Task: estimate the r2SCAN+D3(BJ)+SOC result for tetragonal IrSc$_2$ (I4/mmm, No. 139).
Answer: volume 19.7 Å³ per atom

Q: What does PET-OMat-S (machine-learned potential) give for orthorhombic Zn$_2$Cd$_2$S$_3$Se (Pmm2, No. 25)?
A: The formation energy is -0.70 eV per atom.

Task: estimate the LDA result for trigonal Si$_7$C$_5$ (P31m, No. 157).
Answer: Vickers hardness (empirical estimate) 22.39 GPa, longitudinal speed of sound in a polycrystal 11.19 km/s, transverse speed of sound in a polycrystal 6.905 km/s and elastic Debye temperature 1007 K

Q: What does PBEsol+DMFT give for rhombohedral AlCo$_3$Sc$_2$ (R$\bar{3}$m, No. 166)?
A: The largest lasting moment of a d shell in the paramagnet is 0.260 μB, the largest instantaneous moment of a d shell is 1.433 μB and the mass enhancement of the quasiparticles is 1.378.

Measurements on Zr2Si (I4/mcm) find a resistivity of 49.4 μΩ cm (tetragonal).
Q: What does GGA-PBEsol give for tetragonal Zr$_2$Si (I4/mcm, No. 140)?
A: The resistivity at 300 K is 19.2 μΩ cm.

Task: estimate the HSE result for tetragonal Ir$_2$Zr$_2$La (I4/mmm, No. 139).
Answer: theoretical band gap 0.00 eV

Q: What does HSE give for Ti2NbMoSi4 (Pmm2) (remark: doubtful: it includes the strain energy of another functional's geometry)?
A: The formation energy is -0.39 eV per atom.

Q: What does GGA-PBEsol give for rhombohedral RhRbSe$_2$ (R3m, No. 160)?
A: The elastic constant C13 is 34.91 GPa, the elastic constant C33 is 80.18 GPa, the elastic constant C44 is 26.77 GPa, the Poisson's ratio (Hill average) is 0.282, the longitudinal speed of sound in a polycrystal is 3.998 km/s and the transverse speed of sound in a polycrystal is 2.202 km/s.

Q: What does PET-OMAD-S+D3(BJ) (machine-learned potential) give for orthorhombic AlInSc$_2$N$_4$ (Cmmm, No. 65)?
A: The bulk modulus is 200 GPa.

Task: estimate the HSE result for cubic Al$_4$CaSrO$_8$ (F$\bar{4}$3m, No. 216).
Answer: theoretical smallest direct gap 5.795 eV

Task: estimate the PET-OMat-S (machine-learned potential) result for rhombohedral AlGaN$_2$ (R$\bar{3}$m, No. 166) (+1.6% strain applied along the [11$\bar{2}$0] axis).
Answer: mean lattice thermal conductivity at 300 K 11.34 W/(m K), lattice thermal conductivity across the c axis at 300 K 11.59 W/(m K), lattice thermal conductivity along the c axis at 300 K 10.85 W/(m K) and mean lattice thermal conductivity at 300 K with a single isotope of each element 11.39 W/(m K)

Task: estimate the GGA-PBEsol result for hexagonal NbRbS$_2$ (P$\bar{6}$m2, No. 187).
Answer: formation energy -1.25 eV per atom

Task: estimate the r²SCAN result for tetragonal AuPdSrSi$_2$ (I$\bar{4}$m2, No. 119) (-1.2% strain applied along the [110] axis).
Answer: volume 19.0 Å³ per atom

Task: estimate the r2SCAN+rVV10 result for trigonal MoZrSeTe$_3$ (P3m1, No. 156).
Answer: lattice constant a 3.677 Å, lattice constant c 13.83 Å, density 6.652 g/cm³ and mean distance to the nearest neighbour 2.746 Å

Task: estimate the rev-vdW-DF2 result for orthorhombic CrSi$_2$ (Fddd, No. 70) (biaxial ε$_∥$ = +1%, (001) plane).
Answer: energy relative to the unstrained cell 2.125 meV/atom and mean in-plane stress, positive in tension 2.828 GPa

Task: estimate the HSE result for trigonal Zn$_7$MgO$_8$ (P3m1, No. 156) (biaxial ε$_∥$ = +1.5%, (0001) plane).
Answer: theoretical smallest direct gap 2.819 eV

Task: estimate the GFN1-xTB (tight binding) result for Sn3Ge8Si (P3m1) (+2.25% shear strain between [11-20] and [0001]).
Answer: lowest optical phonon at the zone centre (negative if imaginary) 24.29 cm⁻¹

Task: estimate the BLYP result for tetragonal MgRb$_2$SiTe$_4$ (I$\bar{4}$2m, No. 121).
Answer: elastic constant C13 4.37 GPa, elastic constant C33 42.19 GPa, elastic constant C44 3.58 GPa, Poisson's ratio (Hill average) 0.297, longitudinal speed of sound in a polycrystal 2.333 km/s and transverse speed of sound in a polycrystal 1.254 km/s

Measurements on Al2In3P5 (alloy, P63mc) find a band gap of 2.23 eV (nanostructure, 300 K, photoluminescence).
Q: What does HSE give for tetragonal Al$_2$In$_3$P$_5$ (I$\bar{4}$m2, No. 119)?
A: The theoretical band gap is 2.05 eV.

Q: What does GGA-PBEsol give for Cs2ZnH4 (I4/mmm, tetragonal)?
A: The lowest optical phonon at the zone centre (negative if imaginary) is -322.5 cm⁻¹, the mean electronic relative permittivity is 5.068, the long-wavelength refractive index (mean over directions) is 2.251 and the birefringence (extraordinary less ordinary index) is -0.261.

Task: estimate the r²SCAN result for orthorhombic Rb$_4$I$_3$BrF$_4$ (Amm2, No. 38) (remark: without LO-TO splitting).
Answer: highest zone-center phonon frequency 266 cm⁻¹

Task: estimate the r2SCAN+D4 result for monoclinic GaAlBaO$_4$ (Cc, No. 9).
Answer: mean electron effective mass 0.43 electron masses

As measured, InAs (F-43m) has a volume of 27.79 Å³/atom (diffraction).
Q: What does PET-MAD-S 1.6+D3(BJ) (machine-learned potential) give for wurtzite InAs?
A: The volume is 28.0 Å³ per atom.

In experiments on unstrained BeO (P63mc), the refractive index is 1.724 (at 589 nm). In experiments on unstrained BeO (wurtzite, P63mc), the exciton binding energy is 175 meV.
Q: What does HSE06+BSE give for tetragonal BeO (P4$_2$/mnm, No. 136) ((100) biaxial strain, ε$_∥$ = +2.4%, ε$_⊥$ = 0)?
A: The binding energy of the lowest direct exciton is 0.685 eV, the energy of the lowest bright exciton is 7.937 eV and the refractive index at 589 nm with excitons is 1.766.

Q: What does PBEsol+D3 give for trigonal TeAsCl (P3m1, No. 156)?
A: The volume is 25.9 Å³ per atom.

Task: estimate the HSEsol result for MoPt2-type Pt$_2$V (Immm, No. 71) (biaxial ε$_∥$ = -2.25%, (010) plane) (remark: without LO-TO splitting).
Answer: highest zone-center phonon frequency 249 cm⁻¹

Task: estimate the PET-MAD-S 1.6 (machine-learned potential) result for tetragonal AlInLi$_2$Se$_4$ (I$\bar{4}$2m, No. 121).
Answer: volume 24.5 Å³ per atom

Q: What does MS-PBEl give for hexagonal FeVSb (P6$_3$/mmc, No. 194) (uniaxial strain ∥ [1$\bar{1}$00]: +3%, transverse dimensions constant) (remark: doubtful)?
A: The spin polarisation near the Fermi level is 12.77 % and the largest spin moment on one atom is 1.196 μB.

Q: What does vdW-DF3-opt2 give for monoclinic ZrHfCa$_2$SbP$_3$ (Pm, No. 6) (biaxial ε$_∥$ = -1%, (001) plane)?
A: The density of states within about 0.2 eV of the Fermi level is 0.188 states/eV per atom.

Task: estimate the GGA-PBEsol result for marcasite-type RuSb$_2$.
Answer: bulk modulus 132 GPa

Task: estimate the GGA-PBEsol result for orthorhombic Sn$_3$Ge$_2$Si (Imm2, No. 44).
Answer: formation energy 0.05 eV per atom

Q: What does r²SCAN give for Ca2Mg2Ag3AuZn2 (C2)?
A: The density of states within about 0.4 eV of the Fermi level is 0.433 states/eV per atom, the highest zone-centre vibration of the computed cell is 242.2 cm⁻¹ and the energy of mixing from CaMgAu2Zn and CaMgAg2Zn in the I-4m2 structure is -1.812 meV/atom.